Computed values

Crystal & Space group & System & Method & Remark & Result & experimental value \\
\hline
3R-copper indium oxide & - & - & r²SCAN+rVV10 & - & enthalpy of formation -1.36 eV atom⁻¹ & - \\
rhombohedral Hf$_{19}$N$_{18}$ & R$\bar{3}$ & - & DFT-r2SCAN & - & mass density 13.75 g/cm³; formation energy with respect to competing phases 32 meV per atom; cohesive energy per atom 7.44 eV atom⁻¹; electronic DOS g(E$_F$) 0.26 per eV per atom & - \\
Zr2Co2SnTe & I-42d & - & r²SCAN+rVV10 & - & volume per atom 18.5 Å^3/atom & - \\
tetragonal AlOs$_4$TaTiSi & P4/mmm & - & DFT-HSE06 & - & total magnetic moment per atom 0.00 Bohr magnetons per atom & - \\
orthorhombic Cr$_5$C$_4$N (001) & Amm2 & treated as non-magnetic & DFT-r2SCAN & - & surface energy γ 3.65 J/m2 & - \\
triclinic Cu$_2$Pb$_8$O$_9$ & P1 & - & r²SCAN+U & - & volume per atom 20.9 Å^3/atom & - \\
monoclinic SnSrK$_2$SeS$_3$ & Cc & - & DFT-r2SCAN & - & total magnetic moment per atom 0.00 Bohr magnetons per atom & - \\
hexagonal actinium mononitride & P6$_3$mc & - & DFT-r2SCAN & - & maximum thickness-extensional electromechanical coupling k_t² 14.7 %; maximum longitudinal piezoelectric coefficient d$_{33}$ 53.3 pC/N; maximum longitudinal piezoelectric stress coefficient 1.39 C/m²; largest thin-film transverse piezoelectric coefficient e31,f 1.44 C/m²; g$_{33}$,max 236.8 mV m/N; maximum energy harvesting figure of merit e$_{31}$,f²/ε 12.3 GPa & - \\
La3Re5O22 & R-3 & - & r²SCAN0 & - & volume per atom 16.3 Å^3/atom & - \\
cubic GaMg$_6$NaS$_8$ & Fm$\bar{3}$m & - & r²SCANh & - & theoretical band gap E$_g$ 2.73 eV & - \\
Zn3BeSe4 & R3m & - & DFT-r2SCAN & - & volume per atom 21.4 Å^3/atom & - \\
TlGaTe2 & I4/mcm & - & an independent-particle absorption spectrum (r²SCAN+rVV10, shifted to HSE06's gap) & 0.46 eV above the gap & photon energy at which the absorption coefficient reaches 1 μm⁻¹ 1.37 eV & - \\
orthorhombic CuSrO$_2$ & - & - & Boltzmann equation in r²SCAN+U & - & wave-like tunneling fraction of the lattice thermal conductivity at 300 K from the Boltzmann transport equation with r2SCAN+U 3.67 %; average phonon linewidth-to-frequency ratio at 300 K from the Boltzmann transport equation with r2SCAN+U 2.20 % & - \\
ordoñezite (zinc antimonate) & - & - & G0W0 with spin-orbit coupling & - & theoretical band gap E$_g$ 3.25 eV & band gap = 3.31 eV (single crystal, 295 K, UV-vis absorption edge) \\
cubic Rh$_3$Bi$_3$O$_{11}$ (110) & Pn$\bar{3}$ & - & DFT-r2SCAN & - & surface energy γ 1.18 J/m2 & - \\
hexagonal IrLi$_2$ & P6/mmm & - & r²SCAN+rVV10 & - & total magnetic moment per atom 0.00 Bohr magnetons per atom & - \\